DFT (r2SCAN) run on SrCaSe4 in C2/m, #12 finished: density of states within about 0.4 eV of the Fermi level = 0.337 states/eV per atom
DFT (r2SCAN) run on Cu2CrSiSe4 in Pmn21, +3.6% biaxial strain in the (100) plane finished: density of states within about 0.4 eV of the Fermi level = 0.356 states/eV per atom, spin polarisation near the Fermi level = 93.67 %, largest spin moment on one atom = 3.880 μB, energy relative to the unstrained cell = 14.61 meV/atom, mean in-plane stress, positive in tension = 2.955 GPa
DFT (r2SCAN) run on Sr4In2Zn6Sn3Ge5 in Fmm2, #42, under biaxial strain of -1.5% in the (001) plane (remark: doubtful) finished: density of states within about 0.4 eV of the Fermi level = 0.165 states/eV per atom
DFT-PBEsol run on Ni5AgCu4Bi2 in Cm finished: density of states within about 0.4 eV of the Fermi level = 0.604 states/eV per atom
DFT (r2SCAN) run on MgTi2O4 in Cmcm, +3% biaxial strain in the (001) plane finished: density of states within about 0.4 eV of the Fermi level = 0.466 states/eV per atom, energy relative to the unstrained cell = 21.03 meV/atom, mean in-plane stress, positive in tension = 11.30 GPa
HISS run on NpB2Ge in R-3m, #166 finished: density of states within about 0.4 eV of the Fermi level = 0.248 states/eV per atom, spin polarisation near the Fermi level = 9.28 %, largest spin moment on one atom = 3.562 μB
BEEF-vdW run on Ni12AlSi3 in P4/mmm, #123 finished: density of states within about 0.4 eV of the Fermi level = 0.868 states/eV per atom
HLE17 run on InGa6As5Bi2 in Imm2, #44 finished: density of states within about 0.4 eV of the Fermi level = 0.070 states/eV per atom
DFT (r2SCAN) run on Sb4As2SeS2 in P-1, C2/m order finished: density of states within about 0.4 eV of the Fermi level = 0.162 states/eV per atom
DFT-PBEsol run on Ca3Sc2O7 in I4/mmm, #139 (remark: doubtful: the average over energy may be far from the value at the Fermi level itself, and can even change the other way) finished: density of states within about 0.4 eV of the Fermi level = 0.831 states/eV per atom
DFT (r2SCAN) run on VPt2Al4 in R-3m, #166 (remark: not the ground state) finished: density of states within about 0.4 eV of the Fermi level = 0.393 states/eV per atom, shear modulus (Hill average) = 85.97 GPa, Young's modulus (Hill average) = 218.6 GPa, elastic constant C11 = 293.2 GPa, elastic constant C12 = 109.5 GPa, elastic constant C13 = 83.09 GPa
hybrid DFT (HSE06) run on Co3Ga2SnGe in C2/c, #15, ferromagnetically ordered finished: density of states within about 0.4 eV of the Fermi level = 0.197 states/eV per atom, spin polarisation near the Fermi level = -0.45 %, largest spin moment on one atom = 1.037 μB
DFT-PBEsol run on Ti7In4 in R-3m, #166, +1% [0001] uniaxial strain, lateral dimensions fixed finished: density of states within about 0.4 eV of the Fermi level = 1.340 states/eV per atom, spin polarisation near the Fermi level = -3.32 %, energy relative to the unstrained cell = 0.810 meV/atom, uniaxial stress, positive in tension = 2.073 GPa
PBEsol+SOC run on Cr2GaN in R3m, spins alternating (11-20) planes finished: density of states within about 0.4 eV of the Fermi level = 0.827 states/eV per atom, largest spin moment on one atom = 1.380 μB, largest orbital moment on one atom, in size = 0.009 μB, energy relative to the ferromagnetic start = -24.97 meV per Cr atom; vs observed: Cr2GaN (P63/mmc): ordered moment = 1.56 μB (for Cr, 6 K, neutron powder diffraction)
HSE12 run on HfTaTeSSe2 in Pm, +2.4% biaxial strain in the (001) plane finished: density of states within about 0.4 eV of the Fermi level = 0.357 states/eV per atom
AM05 run on Ru4CoPtAl6 in P4/mmm, #123, under biaxial strain of -0.5% in the (001) plane finished: density of states within about 0.4 eV of the Fermi level = 0.602 states/eV per atom